Computed values

AlScO₃ in C2/m, No. 12; GGA-PBEsol; theoretical band gap: 4.16 eV
Al(111) surface in Fm3̄m, No. 225, film 4.7 angstroms in thickness; r²SCAN (remark: doubtful); density of states within about 0.2 eV of the Fermi level: 0.560 states/eV per atom
In2GaAs2Sb in Cm, (010) surface, 8.6 Å film; r²SCAN; surface energy: 0.49 J/m²
ScInAl2O6 in R3, neutral In-on-Al antisite (site 1 of 2), 40-atom cell, from the pure elements; SCAN (remark: doubtful: it includes the strain energy of another functional's geometry); formation energy: 4.48 eV
thenardite (Na₂SO₄) in Fddd, No. 70, cadmium on the sodium site, substitution level 1/8; r²SCAN; lattice constant a: 5.940 Å; lattice constant b: 9.766 Å; lattice constant c: 12.37 Å; mean distance from the doped site to its 6 nearest neighbours: 2.609 Å; change in volume per atom: 3.743 %
CuZnS₄ in P2₁/c, No. 14; r²SCAN; volume: 16.8 Å³ per atom
CdZn3O4 in P3m1; r2SCAN+D3(BJ); theoretical widest gap near the Fermi level: 0.443 eV; theoretical gap between filled and empty levels: 0.443 eV [expt.: CdZn3O4 (alloy, P63mc): band gap = 2.46 eV (film, near-band-edge luminescence)]
ordered Ga₀.₆Al₀.₄P₀.₄As₀.₆ in Cm, No. 8, neutral arsenic vacancy defect (next to 4 Ga), 30-atom cell, chemical potentials of the pure elements; PW91 (remark: doubtful: it includes the strain energy of another functional's geometry); formation energy: 2.72 eV
HfZrO4 in P21, (001) surface, 15.7 Å film; GGA-PBEsol; theoretical smallest direct gap: 2.341 eV
InMnO3 in P63/mmc, neutral Mn vacancy, 30-atom cell, from the pure elements; GGA-PBE (remark: not the ground state; doubtful: it includes the strain energy of another functional's geometry); formation energy: 3.13 eV
α-ZrSi in Pnma, W substituting for Zr, 12.5% W; GGA-PBEsol; density of states within about 0.4 eV of the Fermi level: 0.390 states/eV per atom
Mg4SiGe in P4/mmm, neutral Mg-on-Si antisite, 24-atom cell, from the pure elements; SevenNet-0 (machine-learned potential); formation energy: 1.80 eV
TiSi₃C₄ in P3m1, No. 156; AM05 (remark: doubtful: it includes the strain energy of another functional's geometry); formation energy: -0.13 eV per atom
Mg₃Li₂Au(101̄0) surface in P3̄m1, No. 164, film 12.0 angstroms in thickness; GGA-PBE; work function: 2.69 eV
In₂O₃(0001) surface in P3₁21, No. 152, film 4.9 angstroms in thickness; AM05; ionization potential: 6.47 eV [expt.: In2O3 (Ia-3): ionisation energy = 8.15 eV]
wurtzite AlAs(112̄0) surface in P6₃mc, No. 186, film 12.0 angstroms in thickness; PBE+D3(BJ)-ATM; ionization potential: 5.39 eV [expt.: AlAs (F-43m): ionisation energy = 6 eV]